Calculated properties

TiTaMoO6 (P-31c) by r²SCAN+U → bulk modulus 185 GPa
A15 triniobium aluminide (Pm-3n) by r²SCAN (remark: In frozen waves, with the same functional and other k-points, the mode nearest to the one at 112i cm⁻¹ lies at 89i, so that frequency is doubtful; In frozen waves, with the same functional and other k-points, the mode nearest to the one at 49i cm⁻¹ lies at 89i, so that frequency is doubtful) → bulk modulus 165 GPa; vs lab value: bulk modulus 177 GPa (powder)
hcp Co (P63/mmc) by r²SCAN → bulk modulus 231 GPa; vs lab value: bulk modulus 182 GPa
NbVO5 (Pnma) by r²SCAN → bulk modulus 115 GPa
In<sub>7</sub>Te (Fm-3m) by r²SCAN → bulk modulus 36 GPa
hexagonal GST by r²SCAN+rVV10 → bulk modulus 35 GPa; vs lab value: bulk modulus 44 GPa (trigonal, 298 K, Birch-Murnaghan fit, K' fixed at 4, high-pressure X-ray diffraction)
Co<sub>3</sub>FeYB (P6/mmm) by r²SCAN (remark: In frozen waves, with the same functional and other k-points, the mode nearest to the one at 56 cm⁻¹ lies at 68, so that frequency is doubtful) → bulk modulus 161 GPa
CuBaTeF (P4/nmm) by r²SCAN → bulk modulus 50 GPa
PdFeSr<sub>2</sub>O<sub>6</sub> (R-3) by r²SCAN+U → bulk modulus 156 GPa
strontium zinc niobate (P-3m1) by r²SCAN → bulk modulus 157 GPa
Sr7Zr(BO3)6 (R-3) by r²SCAN → bulk modulus 45 GPa
SnTi<sub>2</sub>O<sub>6</sub> (P-31m) by r²SCAN → bulk modulus 219 GPa
SrV<sub>2</sub>P<sub>4</sub>O<sub>14</sub> (P-1) by r²SCAN+U → bulk modulus 65 GPa
PdSr<sub>2</sub>O<sub>3</sub> (Immm) by r²SCAN → bulk modulus 105 GPa
SrZr4(PO4)6 (R-3) by r²SCAN → bulk modulus 60 GPa
palmierite-type Nb<sub>2</sub>Ba<sub>3</sub>O<sub>8</sub> by r²SCAN → bulk modulus 70 GPa
Pt<sub>3</sub>Gd<sub>5</sub> (P6<sub>3</sub>/mcm) by r²SCAN → bulk modulus 74 GPa
SnCa<sub>4</sub>S<sub>5</sub> (I4/mmm) by r²SCAN → bulk modulus 61 GPa
tungsten trioxide (P-42<sub>1</sub>m) by r²SCAN → bulk modulus 161 GPa; vs lab value: WO3 (P21/c): bulk modulus 27 GPa
spinel titanium disulfide by r²SCAN → bulk modulus 54 GPa; vs lab value: TiS2 (P-3m1): bulk modulus 45.9 GPa
Ti<sub>4</sub>Sr<sub>3</sub>BaO<sub>12</sub> (I4mm) by r²SCAN → bulk modulus 146 GPa
Bi<sub>2</sub>ZnBa (I4/mmm) by r²SCAN+rVV10 → bulk modulus 37 GPa
C<sub>8</sub>H<sub>11</sub>FeO<sub>5</sub> (P2<sub>1</sub>/m) by r²SCAN+rVV10 → bulk modulus 24 GPa
Cu2SiO3 (Imm2) by r²SCAN → bulk modulus 80 GPa
K3Pr(PO4)2 (P21/m) by r²SCAN → bulk modulus 56 GPa
GaMn<sub>2</sub>Ge (I4mm) by r²SCAN → bulk modulus 71 GPa
SrZnBi2 (I4/mmm) by r²SCAN+rVV10 → bulk modulus 37 GPa
hexagonal barium vanadium sulfide by r²SCAN → bulk modulus 50 GPa
ZrBr3 (P63/mcm) by r²SCAN+rVV10 → bulk modulus 14 GPa
Bi2Fe2Ga2O9 (Pbam) by r²SCAN+U → bulk modulus 94 GPa
pyrochlore Bi2Sn2O7 (Fd-3m) by r²SCAN → bulk modulus 176 GPa
WVO<sub>4</sub> (I4<sub>1</sub>md) by r²SCAN+U (remark: In frozen waves, with the same functional and other k-points, the mode nearest to the one at 103i cm⁻¹ lies at 85i, so that frequency is doubtful) → bulk modulus 232 GPa